{"compound": "Ruddlesden-Popper strontium orthotitanate", "method": "PBEsol", "atomic volume [A^3/atom]": 13.4, "measured": "volume 13.58 Å³/atom (diffraction)"}
{"compound": "Zn4SSe2Te", "space_group": "Pmm2", "system": "+2% uniaxial strain along [100], other dimensions held", "method": "PBEsol", "harmonic average of the effective mass of holes over crystal directions [m0]": 0.228, "E_strain [meV atom⁻¹]": 2.664, "σ (uniaxial, tension positive) [GPa]": 2.151}
{"compound": "calcium manganite", "space_group": "No. 221", "system": "at a pressure of 7.5 GPa", "method": "PBEsol", "calculated band gap E_g [eV]": 0.58, "measured": "CaMnO3 (Pnma) at ambient pressure: band gap 1.55 eV (onset of optical conductivity)"}
{"compound": "chromium(III) telluride", "space_group": "No. 148", "method": "LDA", "remark": "doubtful", "density of electronic states g(E) within roughly 0.2 eV on either side of the Fermi level [states/eV per atom]": 0.398, "spin polarization near the Fermi level [%]": 29.04}
{"compound": "ZnSn3O4", "system": "two-dimensional (2D) nanosheet", "method": "PBEsol+U", "remark": "doubtful", "electron affinity (EA) [eV]": 2.84}
{"compound": "Al3P2As", "space_group": "No. 20", "method": "GFN1-xTB (tight binding)", "energy relative to the I-4m2 ordering [meV atom⁻¹]": -6.277}
{"compound": "HfGeTi2O8", "space_group": "No. 25", "method": "rVV10", "atomic volume [A^3/atom]": 11.4}
{"compound": "GeGa2Te4", "space_group": "No. 160", "system": "+1.6% biaxial strain parallel to (0001)", "method": "rev-vdW-DF2", "atomic volume [A^3/atom]": 27.5}
{"compound": "Pb2HfTiSe6", "space_group": "Pmm2", "method": "PBEsol+U", "remark": "doubtful: it relaxed to a cell whose proportions differ from the given one's by over 8%", "calculated E_g^dir [eV]": 0.756}
{"compound": "Cd5Hg2SeTe6", "space_group": "No. 44", "system": "+1% biaxial strain parallel to (001)", "method": "r²SCAN", "calculated band gap E_g [eV]": 0.56}
{"compound": "Sr2TiRuO6", "space_group": "I4/m", "system": "on the lattice of Sr2HfRuO6", "method": "HSE06", "largest single-site spin moment (m_max) [μ_B]": 1.506}
{"compound": "SnSi3CGe3", "space_group": "No. 8", "system": "+1.5% biaxial strain parallel to (100)", "method": "PET-OMat-S (machine-learned potential)", "atomic volume [A^3/atom]": 20.7}
{"compound": "NbW2MoSi8", "space_group": "No. 10", "system": "+2.25% biaxial strain parallel to (010)", "method": "LDA", "unit-cell parameter a [Å]": 6.550, "b [Å]": 3.147, "c [Å]": 8.699, "D_calc [g/cc]": 7.808, "nearest-neighbor distance averaged over all atoms [Å]": 2.624, "smallest first-neighbour distance of molybdenum [Å]": 2.619}
{"compound": "vanadium disulfide", "space_group": "No. 164", "method": "LDA", "density of electronic states g(E) within roughly 0.2 eV on either side of the Fermi level [states/eV per atom]": 0.656, "⟨v_F⟩ [10⁵ m/s]": 3.581}
{"compound": "B2 SiRu", "method": "PBE", "D_calc [g/cc]": 8.475, "nearest-neighbor distance averaged over all atoms [Å]": 2.543, "unit-cell parameter a [Å]": 2.936, "avg. NN distance at the Si site (8 neighbors) [Å]": 2.543, "measured": "density 8.5 g/cm³ (β, B2), a = 2.9 Å (α, CsCl type)"}
{"compound": "spinel cadmium aluminate", "space_group": "No. 227", "method": "PBEsol", "atomic volume [A^3/atom]": 10.6}
{"compound": "Ag3In2CoO6", "space_group": "No. 12", "method": "LAK", "average electron effective mass [m0]": 0.42}
{"compound": "Ta2Nb3VN6", "space_group": "P3m1", "method": "rSCAN", "atomic volume [A^3/atom]": 10.5}
{"compound": "GaAl3O6", "space_group": "No. 146", "system": "+3% uniaxial strain parallel to [0001]", "method": "PET-OMAD-S (machine-learned potential)", "atomic volume [A^3/atom]": 9.0}
{"compound": "Cs4ZrSnI12", "space_group": "No. 166", "system": "+2.25% biaxial strain parallel to (11-20)", "method": "PET-MAD-S 1.6+D3(BJ) (machine-learned potential)", "E_strain [meV atom⁻¹]": 3.053, "average in-plane stress (σ_xx + σ_yy)/2 (tensile > 0) [GPa]": 0.532}
{"compound": "MnNi3", "space_group": "No. 221", "system": "-1.6% biaxial strain parallel to (110)", "method": "LDA", "remark": "doubtful", "total density of states (TDOS) at E_F [states/eV per atom]": 1.472}
{"compound": "Al2NP", "space_group": "No. 156", "method": "MACE-MPA-0 (machine-learned potential)", "compression modulus [GPa]": 118}
{"compound": "W", "space_group": "Fm-3m", "method": "PBEsol", "atomic volume [A^3/atom]": 15.8, "measured": "W (Im-3m): volume 15.85 Å³/atom (diffraction)"}
{"compound": "Cd2ReC2", "space_group": "No. 44", "method": "PET-OMat-S (machine-learned potential)", "heat of formation [eV per atom]": 0.99}